Calculated properties

Formula & Space group & Case & Theory & Remark & Result & observed \\
\hline
In4Al3GaS4Se4 & Pm, no. 6 & - & PBE+D3(BJ) & - & electron effective mass 0.17 m_0 & - \\
SnPb3Te2Se2 & - & nanosheet & GGA-PBE & doubtful & ionisation energy 4.1 eV & - \\
CsSbF6(11-20) & R-3, no. 148 & t_film = 7.6 Å & CHGNet 0.3.0 (machine-learned potential) & doubtful & surface energy 0.1 J m-2 & - \\
8H-ZnS & P63mc & neutral S vacancy (site 3 of 4), 48-atom cell & PBE+D3(BJ) & - & computed width of the largest electronic gap close to EF 2.090 eV; computed highest occupied to lowest unoccupied eigenvalue gap 2.090 eV & undoped ZnS (8H, P63mc): band gap = 3.83 eV \\
Mo2GaC MAX phase & P63/mmc & - & GGA-PBEsol & - & unit-cell edge length a 3.032 Å; c-axis length 13.06 Å & a = 3.01, c = 13.18 Å (powder) \\
Cd3ZnTe2S2 & Cmm2, no. 35 & - & LDA & - & speed of sound (longitudinal, polycrystalline) 3.885 km s⁻¹; transverse elastic wave velocity in the polycrystal 1.675 km s⁻¹; ΘD (elastic) 189.2 K & - \\
beta-Li5AlO4(010) & - & t_film = 9.6 Å & r²SCAN & - & EA 1.4 eV & - \\
Fe2Ni & P-3m1, no. 164 & - & LDA & - & unit-cell edge length a 3.900 Å; c-axis length 2.373 Å; ρ 9.051 g/cc; mean NN distance 2.355 Å; shortest interatomic distance 2.345 Å & - \\